DFT results

BiPSe4 [Cmcm, #63] by LAK → electron effective mass m* 0.77 m0
In6Ga2Se5S3 [Pm, #6], biaxially strained by -2.4% in the (001) plane by LDA → electron effective mass m* 0.12 m0
YScAlN3 [Cm, #8], uniaxial ε_[010] = +3%, ε⊥ = 0 by r²SCAN (remark: doubtful) → electron effective mass m* 0.34 m0
Y2Ge2O5 [P-3m1, #164] by PBEsol → electron effective mass m* 0.40 m0
cubic BaSnO3, uniaxially strained by -1% along [001] by r²SCAN → electron effective mass m* 0.20 m0; vs experiment: BaSnO3 (cubic perovskite, Pm-3m): electron mass 0.19 m_e (doped, film, 300 K, FTIR free carrier absorption with Hall carrier concentration)
RbReO4 [I4_1/a, #88] by PBE → electron effective mass m* 2.54 m0
inverse spinel MgGa2O4 [Imma], -2.4% uniaxial strain along [010] by PBE → electron effective mass m* 0.25 m0
Ca2PBr [P-6m2] by LDA (remark: doubtful) → electron effective mass m* 0.66 m0